First-principles data

* Al10CaTe20Zn4 (I-4): HSE06 hybrid DFT net magnetic moment 0.00 μB/atom
* AlFeIr3Li(0001) surface (P3m1): r2SCAN meta-GGA surface energy 2.51 J/m2
* cubic perovskite cesium calcium fluoride: r2SCAN meta-GGA bulk modulus 55 GPa; vs expt.: bulk modulus = 50.9 GPa (from measured elastic constants)
* Ru3S5Se (P2_1): the study of doping limits (r2SCAN, against HSE06's band edges) n-type doping limit below the conduction-band bottom -1.27 eV, p-type doping limit above the valence-band top -0.33 eV